DFT results

Q: What does PBEsol give for SnCdSeTe (P4/mmm) (remark: without LO-TO splitting)?
A: The top zone-centre optical mode is 141 1/cm.

Q: What does PET-OMat-S (machine-learned potential) give for Fe3Co3Cd2C2 (P4mm) (remark: without LO-TO splitting)?
A: The top zone-centre optical mode is 606 1/cm.

Task: estimate the PBEsol result for wurtzite GaN (P63mc) (+1% biaxial strain in the (0001) plane) (remark: without LO-TO splitting).
Answer: top zone-centre optical mode 669 1/cm
In the lab, unstrained GaN (P63mc) shows a highest zone-centre phonon of 692 cm⁻¹ (300 K, inelastic x-ray scattering).

Q: What does PBEsol give for ScAl3O6 (R3) (+2.4% uniaxial strain along [0001]) (remark: without LO-TO splitting)?
A: The top zone-centre optical mode is 694 1/cm.

Task: estimate the GFN1-xTB (tight binding) result for Ge3Si (R3m) (+2.4% biaxial strain in the (11-20) plane) (remark: without LO-TO splitting).
Answer: top zone-centre optical mode 310 1/cm

Q: What does PBEsol give for HfZrGe2O8 (I-4m2) (remark: without LO-TO splitting)?
A: The top zone-centre optical mode is 888 1/cm.

Q: What does PBE give for ScH2F (P4/mmm) (remark: without LO-TO splitting)?
A: The top zone-centre optical mode is 1425 1/cm.

Task: estimate the PBE result for Pb2SeTe (R3m) (on the lattice of Hg2SeTe) (remark: without LO-TO splitting).
Answer: top zone-centre optical mode 134 1/cm

Task: estimate the LDA result for CsCl-type ZrRu (-1.2% biaxial strain in the (001) plane) (remark: without LO-TO splitting).
Answer: top zone-centre optical mode 202 1/cm

Task: estimate the PBE+D3(BJ) result for As2Se3 (C2/m) (remark: without LO-TO splitting).
Answer: top zone-centre optical mode 241 1/cm

Q: What does PBEsol give for SnSi3 (R3m) (remark: without LO-TO splitting)?
A: The top zone-centre optical mode is 465 1/cm.

Task: estimate the PBEsol result for cubic perovskite SrTiO3 (-2% uniaxial strain along [001]) (remark: without LO-TO splitting).
Answer: top zone-centre optical mode 577 1/cm
In the lab, unstrained SrTiO3 (cubic perovskite, Pm-3m) shows a highest zone-centre phonon of 546 cm⁻¹ (earlier experimental reports).

Task: estimate the GFN1-xTB (tight binding) result for In5NAs4 (Cm) (remark: without LO-TO splitting).
Answer: top zone-centre optical mode 420 1/cm

Q: What does LDA give for HfZrSe4 (P-4m2) (remark: without LO-TO splitting)?
A: The top zone-centre optical mode is 235 1/cm.

Q: What does PET-MAD-S 1.6 (machine-learned potential) give for Al3PAsSb (P3m1) (at 4 GPa) (remark: without LO-TO splitting)?
A: The top zone-centre optical mode is 442 1/cm.

Q: What does MACE-MPA-0 (machine-learned potential) give for B1 KF (remark: without LO-TO splitting)?
A: The top zone-centre optical mode is 165 1/cm.
As measured, it has a highest zone-centre phonon of 185.8 cm⁻¹.

Task: estimate the PET-MAD-S 1.6 (machine-learned potential) result for RbTlMg2F6 (P4/mmm) (remark: without LO-TO splitting).
Answer: top zone-centre optical mode 435 1/cm

Task: estimate the PET-MAD-S 1.6 (machine-learned potential) result for NaAlSi (P4/nmm) (-0.75% uniaxial strain along [001]) (remark: without LO-TO splitting).
Answer: top zone-centre optical mode 400 1/cm

Task: estimate the PET-MAD-S 1.6 (machine-learned potential) result for Pb3Mg3S2Se4 (P4mm) (remark: without LO-TO splitting).
Answer: top zone-centre optical mode 353 1/cm

Task: estimate the SevenNet-l3i5+D3(BJ) (machine-learned potential) result for TiPtS2Se2 (Pm) (remark: without LO-TO splitting).
Answer: top zone-centre optical mode 315 1/cm

Q: What does rev-vdW-DF2 give for AlBN2 (Pmmn) (at 2 GPa) (remark: without LO-TO splitting)?
A: The top zone-centre optical mode is 1225 1/cm.

Q: What does MACE-MPA-0+D3(BJ) (machine-learned potential) give for Sb4S3Te3 (C2/m) (remark: without LO-TO splitting)?
A: The top zone-centre optical mode is 238 1/cm.

Task: estimate the PET-OMat-S (machine-learned potential) result for Al5P4As (I-4) (on the lattice of Al5P4Sb) (remark: without LO-TO splitting).
Answer: top zone-centre optical mode 399 1/cm

Q: What does PET-MAD-S 1.6 (machine-learned potential) give for La2O3 (P-3m1) (+2.4% biaxial strain in the (10-10) plane, other dimensions held) (remark: without LO-TO splitting)?
A: The top zone-centre optical mode is 413 1/cm.
When unstrained La2O3 (P-3m1) is measured, the highest zone-centre phonon is 408 cm⁻¹ (single crystal, Raman spectroscopy).

Q: What does PET-MAD-S 1.6+D3(BJ) (machine-learned potential) give for CaSe2 (I4/mmm) (+3% uniaxial strain along [001], other dimensions held) (remark: without LO-TO splitting)?
A: The top zone-centre optical mode is 246 1/cm.

Task: estimate the PBEsol result for cubic perovskite PbHfO3 (remark: without LO-TO splitting).
Answer: top zone-centre optical mode 580 1/cm

Q: What does PET-MAD-S 1.6 (machine-learned potential) give for SnSi4C3Ge2 (P3m1) (remark: without LO-TO splitting)?
A: The top zone-centre optical mode is 829 1/cm.

Task: estimate the SevenNet-l3i5 (machine-learned potential) result for Sc3Ti2N3O4 (I-4m2) (remark: without LO-TO splitting).
Answer: top zone-centre optical mode 832 1/cm

Task: estimate the GFN1-xTB (tight binding) result for zinc-blende BP (F-43m) (+2.25% biaxial strain in the (001) plane, other dimensions held) (remark: without LO-TO splitting).
Answer: top zone-centre optical mode 747 1/cm
Experiment gives unstrained BP (zinc blende, F-43m) a highest zone-centre phonon of 794 cm⁻¹ (300 K, Raman scattering).

Q: What does PBEsol give for InGaS3 (R3c) (remark: without LO-TO splitting)?
A: The top zone-centre optical mode is 347 1/cm.

Q: What does PBE give for 4H-SiC (at 15 GPa) (remark: without LO-TO splitting)?
A: The top zone-centre optical mode is 956 1/cm.
Measurements on SiC (3-layer polytype, F-43m) at ambient pressure find a highest zone-centre phonon of 795 cm⁻¹ (Raman).

Q: What does PBE give for InGa2N3 (P3m1) (remark: without LO-TO splitting)?
A: The top zone-centre optical mode is 670 1/cm.